Compound  Space group  Functional  Result  lab value
melilite-type Sr2MgSi2O7  -  optB88-vdW  lattice parameter a 8.040 angstrom; cell parameter along the c axis 5.182 angstrom  a = 8.011, c = 5.164 Å (293 K, diffraction)
scheelite-type PbWO4  I4_1/a  r2SCAN  static εr 22.9  static permittivity = 21.4 (ceramic, microwave frequency)
LiF  -  optB86b-vdW  bulk modulus K 70 GPa  bulk modulus = 66.51 GPa (298 K, isothermal)
InPS4  I-4  vdW-DF2  E_form -0.39 eV/atom  -